Simulation summary

Compound	Space group	Case	Theory	Volume [Å³/atom]	measured
CsKScInCl6	R3, no. 146	-	r²SCAN	32	-
CdI2-type silicon disulfide	P-3m1, no. 164	+1% uniaxial deformation along [11-20]	r2SCAN+D3(BJ)	18	unstrained SiS2 (I-42d): volume = 21.34 Å³/atom (diffraction)
CdGeBi2	I-42d, no. 122	-	PBEsol	34	-
HfRuRhGa	F-43m	-	MS0	15	-
MgPt4PdSb	P4/mmm, no. 123	-	HSE06	17	-
Pb2GeSn	P3m1, no. 156	(0001)-plane biaxial strain: -2.4%	LDA	31	-
ZrRh3B	Pm-3m, no. 221	-	LDA	13	-
BeZn5SSe5	Pm, no. 6	-	PBEsol	21	-